Benchmark for La3AgSiS7 (P63)

Lattice constant a: calculated: r²SCAN 10.49 Å; GGA-PBE 10.49 Å | measured: 10.421 Å (hexagonal); 10.39 Å (hexagonal)
Volume: calculated: MACE-MPA-0 (machine-learned potential) 23.24 Å³/atom; r2SCAN+rVV10 22.78 Å³/atom; PET-OMat-S (machine-learned potential) 23.19 Å³/atom; SCAN 22.98 Å³/atom; r²SCAN 23.11 Å³/atom; PET-MAD-S 1.6+D3(BJ) (machine-learned potential) 22.5 Å³/atom; HSE 22.95 Å³/atom; GGA-PBEsol 22.09 Å³/atom; GGA-PBE 23.17 Å³/atom; SevenNet-l3i5 (machine-learned potential) 23.17 Å³/atom | measured: 22.67 Å³/atom (293 K, diffraction)
Lattice constant c: calculated: r²SCAN 5.816 Å; GGA-PBE 5.835 Å | measured: 5.785 Å (293 K, diffraction)